PtPdGeSi (Pmn21) / PBEsol / volume 15.4 A^3/atom
cubic aluminum antimonide(110) (No. 216), 15.2 Å film / LAK (remark: doubtful: it includes the strain energy of another functional's geometry) / surface energy per unit area 0.68 J/m2
cubic niobium (No. 229), neutral V(Nb) defect, 32-atom cell, from the pure elements / PBE / formation energy E_f 2.54 eV; vs expt.: Nb (bcc, Im-3m): vacancy formation energy 2.75 eV
orthorhombic GaAlIn4Sc2N8 (No. 38) / r2SCAN (remark: doubtful: it includes the strain energy of another functional's geometry) / mixing energy relative to ScIn2GaN4 and ScIn2AlN4 in the Cmmm structure -3.276 meV per atom
CsCl-type ruthenium monosilicide(110), 6.1 Å film / PBE / density of states within about 0.2 eV of the Fermi energy 0.521 states/eV per atom
orthorhombic PtCs2Cl3F3 (No. 42) / r2SCAN / volume 26.2 A^3/atom
orthorhombic WTi(100) (No. 65), 6.3 Å film / PBEsol / mean NN distance 2.618 Å / geometric slab thickness excluding atomic radii 4.682 Å / shortest interatomic distance 2.594 Å
tetragonal Ni2LaSi2(100) (No. 139), 8.2 Å film / PBE / E_vac − EF 3.72 eV
orthorhombic PbSi2Ge3(010) (No. 44), 12.2 Å film / PBEsol / surface energy per unit area 1.05 J/m2
monoclinic Nb5HfN6 (No. 12) / r2SCAN (remark: doubtful: it includes the strain energy of another functional's geometry) / ΔHf -1.29 eV/atom
tetragonal MnLi2Na4Cl8 (No. 139) / HSE06 / theoretical largest spacing between adjacent energy levels near the Fermi level 5.338 eV / theoretical HOMO-LUMO gap 5.338 eV / maximum atom-resolved spin moment 4.507 μ_B
monoclinic Al4Ga4P3As5 (No. 6), S(P) defect (next to 2 Al and 2 Ga), 1 in 6 / MACE-MPA-0 (machine-learned potential) / substitution energy -0.42 eV
Ti2CN (P4/mmm), (110) surface, 10.6 Å film / PBEsol / mean NN distance 2.063 Å / geometric slab thickness excluding atomic radii 8.621 Å / shortest interatomic distance 1.989 Å
CdHgSTe (P3m1), (11-20) surface, 6.6 Å film / HSE06 / E_vac − E_VBM 6.06 eV
rhombohedral In2CTe(11-20) (No. 160), 4.0 Å film / PBE+D3(BJ) (remark: doubtful: it includes the strain energy of another functional's geometry) / surface energy per unit area 0.56 J/m2
monoclinic GeSnO4(001) (No. 14), 7.7 Å film / PBE+D3 (remark: doubtful: it includes the strain energy of another functional's geometry) / surface energy per unit area 1.59 J/m2
MgCdHgTe3 (Imm2), neutral Hg vacancy, 30-atom cell / r2SCAN / mean outward relaxation of the nearest neighbours around the defect -0.248 Å / largest displacement magnitude among host-lattice atoms 0.261 Å
monoclinic GaAlSc2O6 (No. 8) / PBEsol / conduction-band effective mass 0.53 m_0
TiVO4 (Cmmm) / PBEsol / density of states within about 0.2 eV of the Fermi energy 0.461 states/eV per atom / spin polarization near EF 97.36 % / maximum atom-resolved spin moment 0.735 μ_B
tetragonal gallium antimonide(100) (No. 119), 11.1 Å film / r2SCAN / E_vac − EF 4.53 eV; vs expt.: GaSb (F-43m): work function 4 eV (single crystal, (100) face, p-type)
GaAl2Sb3 (P3m1), neutral Sb vacancy (next to 4 Al), 24-atom cell, from the pure elements / PBEsol+D3(BJ) (remark: doubtful: it includes the strain energy of another functional's geometry) / formation energy E_f 3.59 eV
hexagonal CuCo(11-20) (No. 187), 7.4 Å film / PBE / E_vac − EF 3.86 eV
SnGeSi2O8 (Imm2) / PBE / conduction-band effective mass 0.29 m_0
ZrN (P63/mmc), neutral N vacancy, under +0.8% of biaxial strain in the (0001) plane, 36-atom cell / PBEsol / density of states within about 0.4 eV of the Fermi energy 0.285 states/eV per atom
orthorhombic SnV2NbO8 (No. 71) / PET-OMat-S (machine-learned potential) / B0 179 GPa
chalcopyrite silver gallium telluride, Al(Ga) defect, 1 in 8 / HSE06@PBE / theoretical largest spacing between adjacent energy levels near the Fermi level 1.160 eV / theoretical HOMO-LUMO gap 1.160 eV; vs expt.: undoped AgGaTe2 (I-42d): band gap 1.32 eV
CoAg (P-6m2), (11-20) surface, 5.3 Å film / PBEsol / net magnetic moment μ 0.88 μB per atom
SnZrSe3S, two-dimensional (2D) nanosheet / PBEsol (remark: doubtful: it includes the strain energy of another functional's geometry) / mixing energy relative to isostructural ZrSnSe4 and ZrSnS4 sheets 1.894 meV per atom
trigonal AlInScN3(11-20) (No. 156), 6.2 Å film / PBEsol / theoretical energy band gap 0.33 eV
Zr6FeTe2 (P-62m) / MACE-MPA-0 (machine-learned potential) / volume 21.2 A^3/atom
orthorhombic NbTiSi4(110) (No. 22), 8.3 Å film / PBEsol / E_vac − EF 4.26 eV
beta-indium monoselenide, two-dimensional (2D) nanosheet, 1 layer / r2SCAN+D3(BJ)-ATM / cleavage energy 0.21 J/m2